Simulation summary

Calculations on ceria (CeO2) in Fm-3m with MACE-MPA-0 (machine-learned potential) yield a volume of 13.6 Å³ per atom. Experiment gives CeO2 (Fm-3m) a volume of 13.20 Å³/atom (diffraction).
Calculations on Cu$_{2}$Nb in Fd$\bar{3}$m, no. 227 with TM (remark: doubtful: a missing or small moment may come from starting with too little spin, or none) yield a density of states within about 0.4 eV of the Fermi level of 1.341 states/eV per atom and a largest spin moment on one atom of 0.000 μB.
Calculations on Sr3Pb3N2Bi2 in P-6m2 (1 + 1 superlattice) with PET-OMAD-S (machine-learned potential) yield a formation energy of -0.40 eV per atom.
Calculations on 3R-WSe$_{2}$ with r²SCAN+rVV10 yield a bulk modulus of 51 GPa. As measured, WSe2 (P63/mmc) has a bulk modulus of 72 GPa.
With v2-sregTM, we obtain for Ru$_{2}$CoSb in P4/mmm, no. 123 (remark: not the ground state) a magnetic moment of 0.67 μB per atom.
Calculations on RuPdBaGe$_{2}$ in I$\bar{4}$m2, no. 119 with DFT-LDA yield a formation energy of -0.60 eV per atom.
With PET-OMat-S (machine-learned potential), we obtain for XA-type CoFe$_{2}$Si a formation energy of -0.37 eV per atom.
With r2SCAN meta-GGA, we obtain for Ga2Al2P3Sb in P3m1 a formation energy of -0.48 eV per atom.
With r2SCAN meta-GGA, we obtain for SnAlTi$_{6}$ in P$\bar{3}$m1, no. 164 (2/2 superlattice) a density of states within about 0.4 eV of the Fermi level of 0.969 states/eV per atom.
With DFT (PBEsol), we obtain for Fe$_{3}$MnZr$_{2}$Hf$_{2}$ in P4/mmm, no. 123 (4/4 superlattice) a magnetic moment of 0.01 μB per atom.
Calculations on wurtzite ZnS in P6$_{3}$mc, no. 186 with r²SCAN+rVV10 yield a volume of 19.4 Å³ per atom. In experiments on it, the volume is 19.81 Å³/atom (diffraction).
Calculations on Li2PbPH in Cmcm with HSE06 hybrid DFT yield a calculated band gap of 0.00 eV.
With AM05, we obtain for Pb$_{2}$Ag$_{4}$Se$_{3}$S$_{3}$ in Cm, no. 8 (1/1 superlattice) a density of states within about 0.4 eV of the Fermi level of 0.455 states/eV per atom.
With TM, we obtain for RhSrO in P4$_{2}$/mmc, no. 131 a density of states within about 0.4 eV of the Fermi level of 0.698 states/eV per atom.
With EAM (force field), we obtain for NiPtCo$_{4}$ in P6/mmm, no. 191 a bulk modulus of 208 GPa.
Calculations on LiNbO3-type SnZnO$_{3}$ in R3c, no. 161 with HSE06 hybrid DFT yield a formation energy of -1.62 eV per atom.